WC-type NbN [P-6m2], +1.5% shear strain between [11-20] and [1-100] by SevenNet-l3i5 (machine-learned potential) (remark: without LO-TO splitting) -> highest-frequency Γ mode without LO–TO splitting 540 cm⁻¹
MoMnFeAl [P4mm], +1.2% biaxial strain in the (100) plane by MACE-MPA-0 (machine-learned potential) (remark: without LO-TO splitting) -> highest-frequency Γ mode without LO–TO splitting 287 cm⁻¹
chalcopyrite magnesium germanium diarsenide, at a pressure of 1.5 GPa by LDA+SOC (remark: without LO-TO splitting) -> highest-frequency Γ mode without LO–TO splitting 305 cm⁻¹
Ag2TeI6 [P-31m, No. 162] by LDA (remark: without LO-TO splitting) -> highest-frequency Γ mode without LO–TO splitting 149 cm⁻¹
Cs2AgAs [Cmcm, No. 63], biaxial ε_∥ = +4.5%, (001) plane by r2SCAN (remark: without LO-TO splitting) -> highest-frequency Γ mode without LO–TO splitting 208 cm⁻¹
Au7Ge [Fm-3m, No. 225] by MACE-MPA-0 (machine-learned potential) (remark: without LO-TO splitting) -> highest-frequency Γ mode without LO–TO splitting 129 cm⁻¹
Nb2WAu2 [I4/mmm, No. 139] by HSE06 (remark: without LO-TO splitting) -> highest-frequency Γ mode without LO–TO splitting 225 cm⁻¹
Sc3GeSe2 [Immm, No. 71], ε_[100] = -1.5%, uniaxial by HSE06 (remark: without LO-TO splitting) -> highest-frequency Γ mode without LO–TO splitting 269 cm⁻¹
zinc blende magnesium selenide [F-43m, No. 216] by LDA (remark: without LO-TO splitting) -> highest-frequency Γ mode without LO–TO splitting 279 cm⁻¹
ordered SrS0.5Se0.5 [P4/mmm, No. 123] by r2SCAN (remark: without LO-TO splitting) -> highest-frequency Γ mode without LO–TO splitting 184 cm⁻¹
orthorhombic B19 titanium nickelide by EAM (force field) (remark: doubtful: it relaxed to a cell whose proportions differ from the given one's by over 8%; without LO-TO splitting) -> highest-frequency Γ mode without LO–TO splitting 307 cm⁻¹
HgZn3S3Te [R3m, No. 160], ε_[1-100] = +0.8%, uniaxial by r2SCAN (remark: without LO-TO splitting) -> highest-frequency Γ mode without LO–TO splitting 326 cm⁻¹
Ca3WO6 [C2/m], -1.5% uniaxial strain along [100] by PBEsol (remark: without LO-TO splitting) -> highest-frequency Γ mode without LO–TO splitting 812 cm⁻¹; vs lab value: unstrained Ca3WO6 (P21/c): highest zone-centre phonon 811 cm⁻¹ (powder, Raman)
SrMg5Bi4 [P-3m1, No. 164] by r2SCAN (remark: without LO-TO splitting) -> highest-frequency Γ mode without LO–TO splitting 237 cm⁻¹
Rb2CdO2 [I4/mmm, No. 139] by MACE-MPA-0 (machine-learned potential) (remark: without LO-TO splitting) -> highest-frequency Γ mode without LO–TO splitting 614 cm⁻¹
Nb3W5 [Im-3m, No. 229], same cell size and shape as V3W5 by r2SCAN (remark: without LO-TO splitting) -> highest-frequency Γ mode without LO–TO splitting 319 cm⁻¹
NaBrF2 [P63/mmc, No. 194] by PET-MAD-S 1.6 (machine-learned potential) (remark: without LO-TO splitting) -> highest-frequency Γ mode without LO–TO splitting 507 cm⁻¹
Mg5PdIn [P4/mmm, No. 123] by HSE06 (remark: without LO-TO splitting) -> highest-frequency Γ mode without LO–TO splitting 261 cm⁻¹
Hg4SSeTe2 [P3m1, No. 156], same cell size and shape as Cd4SSeTe2 by r2SCAN (remark: without LO-TO splitting) -> highest-frequency Γ mode without LO–TO splitting 247 cm⁻¹
W3MoS3Se5 [P3m1, No. 156] by GFN1-xTB (tight binding) (remark: doubtful: it relaxed to a cell whose proportions differ from the given one's by over 8%; without LO-TO splitting) -> highest-frequency Γ mode without LO–TO splitting 418 cm⁻¹
CuIn3As2Se2 [P-4m2, No. 115] by r2SCAN (remark: without LO-TO splitting) -> highest-frequency Γ mode without LO–TO splitting 227 cm⁻¹
LiVCoAl [F-43m], -1.2% biaxial strain in the (001) plane by HSE06 (remark: without LO-TO splitting) -> highest-frequency Γ mode without LO–TO splitting 556 cm⁻¹
MgZr2Ti [P4/mmm] by EAM (force field) (remark: without LO-TO splitting) -> highest-frequency Γ mode without LO–TO splitting 289 cm⁻¹
Au4Si [I-42m, No. 121] by SG4 (remark: without LO-TO splitting) -> highest-frequency Γ mode without LO–TO splitting 337 cm⁻¹
27R-SiC [R3m], +0.8% biaxial strain in the (0001) plane by r2SCAN (remark: without LO-TO splitting) -> highest-frequency Γ mode without LO–TO splitting 955 cm⁻¹; vs lab value: unstrained SiC (3C (zinc blende), F-43m): highest zone-centre phonon 797.5 cm⁻¹ (292 K, FTIR reflectance)
SnPtS3Te [P3m1, No. 156] by rVV10 (remark: without LO-TO splitting) -> highest-frequency Γ mode without LO–TO splitting 294 cm⁻¹
YScIn2N4 [P4/mmm, No. 123], biaxial ε_∥ = +2.4%, (001) plane by r2SCAN (remark: without LO-TO splitting) -> highest-frequency Γ mode without LO–TO splitting 530 cm⁻¹
TiHfTaGe6 [P2, No. 3], at a pressure of 4.5 GPa by MACE-MPA-0 (machine-learned potential) (remark: without LO-TO splitting) -> highest-frequency Γ mode without LO–TO splitting 295 cm⁻¹
K2AgIrH6 [P-3m1, No. 164] by LDA+SOC (remark: without LO-TO splitting) -> highest-frequency Γ mode without LO–TO splitting 1979 cm⁻¹
Ta2Nb [I4/mmm] by HSE03+SOC (remark: without LO-TO splitting) -> highest-frequency Γ mode without LO–TO splitting 186 cm⁻¹
KAuSe2 [P4/mbm, No. 127], -3% biaxial strain parallel to (100), zero out-of-plane strain by BEEF-vdW (remark: without LO-TO splitting) -> highest-frequency Γ mode without LO–TO splitting 216 cm⁻¹; vs lab value: unstrained KAuSe2 (P4/mbm): highest zone-centre phonon 231 cm⁻¹ (far-infrared absorption)
RbScTe2 [P63/mmc, No. 194] by r2SCAN (remark: without LO-TO splitting) -> highest-frequency Γ mode without LO–TO splitting 245 cm⁻¹